Benchmark for ScMn2 (P63/mmc)

Lattice constant c
- calculated, DFT (LDA): 7.851 Å
- expt.: 8.19 Å (MgZn2 type (C14))
- expt.: 8.253 Å (powder)
- expt.: 8.278 Å (MgZn2 type (C14))

Lattice constant a
- calculated, DFT (LDA): 4.775 Å
- expt.: 5.03 Å (MgZn2 type (C14))
- expt.: 5.032 Å (powder)